tetragonal Ca2EuMg2 (#136) by DFT (PBE) => volume per atom 35 A^3/atom
monoclinic CoSb2 (P21/c) by DFT (r2SCAN) => D_calc 8.34 g/cm³, formation energy ΔEcp relative to the most competing phases 36 meV atom⁻¹, energy of cohesion 3.36 eV per atom, total density of states (TDOS) at EF 0.11 per eV per atom; vs measured: density 8.34 g/cm³ (300 K)
orthorhombic Pb3O4 (Pbam) by r2SCAN+rVV10 => bulk modulus K 38 GPa
L21 ScAu2In by DFT (PBE) => shear elastic modulus 23 GPa, Young's modulus 64 GPa
rhombohedral CaB2C (#166) by DFT (r2SCAN) => magnetization M 0.0 μB per atom
Cu2TiTe3 (C2/m) by DFT (PBE) => volume per atom 24 A^3/atom; vs measured: volume 23.34 Å³/atom (diffraction)
trigonal KSiBO4 (#159) by a fit to the RPA's screening (on r2SCAN's bands) => inverse screening radius 1.45 Å⁻¹
cubic K2TeI6 (#225) by DFT (r2SCAN) => E_form -0.8 eV per atom
Ta3Ni5Se (P4/nmm) by r2SCAN+rVV10 => D_calc 12.02 g/cm³, formation energy ΔEcp relative to the most competing phases 98 meV atom⁻¹, energy of cohesion 6.14 eV per atom, total density of states (TDOS) at EF 0.55 per eV per atom
LaCuOSe (P4/nmm) by r2SCAN+rVV10 => magnetization M 0.0 μB per atom
β-Ag2Te, spin polarization neglected by r2SCAN+rVV10 => volume per atom 23 A^3/atom; vs measured: Ag2Te (P21/c): volume 22.61 Å³/atom (diffraction)
Ag5I4Br (Immm) by r2SCAN+rVV10 => magnetization M 0.0 μB per atom